Computed values

wurtzite InN(112̄0) surface, film thickness 3.6 Å by PBE+D3(BJ) (remark: doubtful: it includes the strain energy of another functional's geometry) => surface energy 1.35 J m⁻²
LaY₂TaO₇ (Cmcm) by PBEsol (remark: doubtful: the cell and its end members may not have kept one structure) => ΔE_mix vs. Cmcm La₃TaO₇ and Cmcm Y₃TaO₇ -31.35 meV per atom
WMoO6 (Pm), sheet, 2 layers by rev-vdW-DF2 => average nearest-neighbor distance 1.787 Å, out-of-plane distance between the outermost atoms 13.56 Å, average interlayer distance d 7.211 Å
YSc₄Al₃N₈ (Pm) by r²SCAN+rVV10 => calculated bandgap energy 0.84 eV
In₂GaAlO₆ (R3), neutral aluminum-on-gallium antisite defect, 40-site supercell, all Δμ = 0 relative to the elemental phases by PBE => formation enthalpy -2.82 eV
MnFe₂ (P3̄m1) by PET-OMat-S (machine-learned potential) => C44 67.72 GPa, Voigt-Reuss-Hill Poisson ratio ν_VRH 0.323, vL (polycrystal) 5.912 km s⁻¹, transverse acoustic velocity vT in polycrystalline form 3.023 km s⁻¹, Debye characteristic temperature from elastic data 451.1 K
Sn₃Ge₃N₈ (Pm) by PBEsol => lattice parameter a 8.161 Å, unit-cell edge length b 3.255 Å, lattice parameter c 8.323 Å
fcc Co, ruthenium substitutional, x_Ru = 3.7% by PBE => density of electronic states g(E) within roughly 0.4 eV on either side of the Fermi level 1.156 states/eV per atom, degree of spin polarisation around EF -62.85 %, net spin magnetisation per cell 45.19 μB, maximum site-projected spin moment 1.819 μB
fluorite-type ScH₂(110) surface, film thickness 6.7 Å by LDA => density of electronic states g(E) within roughly 0.2 eV on either side of the Fermi level 0.294 states/eV per atom
InGa3AlAs5 (Imm2), (010) surface, 8.1 Å film by PBEsol => ionization energy 4.94 eV
B2 ScAl (Pm-3m), (110) surface, 11.8 Å film by r2SCAN (remark: doubtful: it includes the strain energy of another functional's geometry) => surface energy 1.38 J m⁻²
Ca₂GaSb(010) surface (Amm2), film thickness 4.6 Å by PBE+D4 (remark: doubtful: it includes the strain energy of another functional's geometry) => surface energy 0.89 J m⁻²
Fe₆AlAsN₂(100) surface (I4̄2m), film thickness 5.2 Å by PBE => density of electronic states g(E) within roughly 0.2 eV on either side of the Fermi level 0.975 states/eV per atom, degree of spin polarisation around EF -54.52 %, maximum site-projected spin moment 1.972 μB
ScInSe₃ (P3m1), 2D sheet, 1 ML by HSE06 => calculated bandgap energy 1.58 eV
NaLiO (Pnma) by PBEsol => ε∞ (isotropic average) 2.992, polarization-averaged long-wavelength refractive index 1.730
chalcopyrite AgInTe₂ by r2SCAN => G_VRH 14.32 GPa, E_VRH 38.52 GPa, C11 53.16 GPa, C12 35.44 GPa, C13 35.78 GPa, C33 52.35 GPa
Si₂SeS₃ (Cm) by PBE+D3(BJ) => mean nearest-neighbour (NN) distance of selenium for a coordination number of 2 2.282 Å, mean nearest-neighbour (NN) distance of sulfur for a coordination number of 2 2.146 Å
A7 Sb by PBE => lattice parameter a 4.378 Å, lattice parameter c 11.55 Å [observed: a = 4.308, c = 11.274 Å (α, 298 K, average of several determinations, X-ray diffraction)]
MgZnF4 (P-421m) by PBE => effective mass of electrons 0.51 m_e
GeSiO₄(010) surface (Cmmm), film thickness 9.2 Å by PBE => calculated Eg^dir 1.734 eV
MgB₂ (Cmmm) by optB88-vdW => density of electronic states g(E) within roughly 0.4 eV on either side of the Fermi level 0.226 states/eV per atom
Mn₂P(101̄0) surface (P6̄2m), film thickness 5.2 Å by PBEsol => calculated bandgap energy 0.00 eV [observed: bulk Mn2P (P-62m): band gap = 0 eV (a metal, no gap)]
SnGeSi₄O₁₂ (C2) by r²SCAN+D3(BJ)-ATM (remark: doubtful: the cell and its end members may not have kept one structure) => ΔE_mix vs. C2 GeSi₂O₆ and C2 SnSi₂O₆ 2.255 meV per atom
Cd₅HgS₃Te₃ (Pm) by Stillinger-Weber (force field) => atomic volume 29.1 A^3/atom
MgCdF₄ (P4/mmm) by PBEsol => calculated bandgap energy 3.78 eV
CaZn₂Sb₂ (P3̄m1) by r2SCAN => density of electronic states g(E) within roughly 0.4 eV on either side of the Fermi level 0.031 states/eV per atom
Ga₅P₃As₂ (R3m) by PBE => atomic volume 22.0 A^3/atom
In₂AsSb(112̄0) surface (R3m), film thickness 8.9 Å by PBE+D3(BJ) => ionization energy 4.63 eV
InTe (P-6m2), sheet, 1 layer by HSE06@PBE => calculated bandgap energy 2.21 eV [observed: InTe (P63/mmc): band gap = 1.8 eV (film, 2 layers, scanning tunnelling spectroscopy)]
NaLaO₂ (I4₁/amd) by PBEsol => atomic volume 16.1 A^3/atom
TaNbAsP(010) surface (Imm2), film thickness 5.1 Å by PET-OMat-S (machine-learned potential) => surface energy 2.41 J m⁻²
HfTe2 (P-3m1), sheet, 5 layers by LDA => density of electronic states g(E) within roughly 0.2 eV on either side of the Fermi level 0.301 states/eV per atom